CdZn5S3Se3 (#8), -1.5% equibiaxial strain in (100) by PW91 -> hole effective mass mh* harmonically averaged over directions 0.383 m_e
MgZn2O3 (#36), Cmc21-ordered, unlike-pair fraction 56% by HSE06@PBE -> computed minimum direct energy gap 3.356 eV; vs experiment: MgZn2O3 (alloy, P63mc): band gap 3.99 eV (film, optical transmission)
TaMoSe4 (#164), -0.75% equibiaxial strain in (0001) by PBE+D3(BJ) -> a-axis lattice constant 3.329 angstrom, unit-cell parameter c 25.39 angstrom, density 8.082 g/cm3, average nearest-neighbor distance ⟨dNN⟩ 2.557 angstrom, minimum first-shell distance around Se 2.537 angstrom, distance from selenium to the furthest atom in its first coordination sphere 2.577 angstrom
AlInN2 (P-4m2) by GGA-PBE -> computed minimum direct energy gap 1.056 eV; vs experiment: Al0.5In0.5N (alloy, wurtzite, P63mc): optical gap 2.56 eV (film, sputtered on sapphire, degenerate n-type 10^20-10^21 cm-3, Burstein-Moss shifted)
rutile SnO2 (P42/mnm) by AM05 -> polycrystalline shear modulus in the Voigt-Reuss-Hill approximation 82.14 GPa, Hill-averaged Young's modulus 213.8 GPa, elastic stiffness constant C11 211.2 GPa, elastic stiffness constant C12 153.7 GPa, elastic stiffness constant C13 134.8 GPa; vs experiment: shear modulus 101.7 GPa, Young's modulus 263 GPa (298 K), C11 261.7 GPa (cassiterite (rutile structure), 298 K), C12 177.2 GPa (single crystal), C13 155.5 GPa (cassiterite (rutile structure), 298 K)
NbMoSe2Te2 (#187) by PBE+D3(BJ) -> a-axis lattice constant 3.398 angstrom, unit-cell parameter c 13.44 angstrom, density 7.441 g/cm3, average nearest-neighbor distance ⟨dNN⟩ 2.666 angstrom, minimum first-shell distance around Mo 2.554 angstrom, distance from molybdenum to the furthest atom in its first coordination sphere 2.554 angstrom
CrI2 (#4) by vdW-DF-C09 -> magnetic moment 0.0 Bohr magnetons per atom
AlB7As8 (Imm2) by PET-MAD-S 1.6+D3(BJ) (machine-learned potential) -> enthalpy of formation 0.4 eV atom⁻¹
TaNbGe2 (#166) by MACE-MPA-0 (machine-learned potential) -> elastic stiffness constant C44 106.1 GPa, Poisson's ratio (Hill) 0.329, polycrystalline longitudinal sound velocity 4.746 km s⁻¹, transverse sound velocity vt of the polycrystalline aggregate 2.395 km s⁻¹, Debye temperature ΘD from the average sound velocity 305.8 K
CuInAsCl (#24), +1.2% equibiaxial strain in (001) by GGA-PBEsol (remark: doubtful) -> density of states within about 0.2 eV of the Fermi energy 0.015 states/eV per atom
monoclinic MnSb2S4, +0.75% equibiaxial strain in (001) by r²SCAN+rVV10 -> highest spin magnetic moment among all atomic sites 4.395 μB, total energy per atom referenced to zero strain 0.671 meV per atom, mean in-plane stress (negative in compression) 0.627 GPa
ZrSe2, sheet by GGA-PBEsol (remark: without LO-TO splitting) -> highest optical phonon frequency at Γ 257 cm-1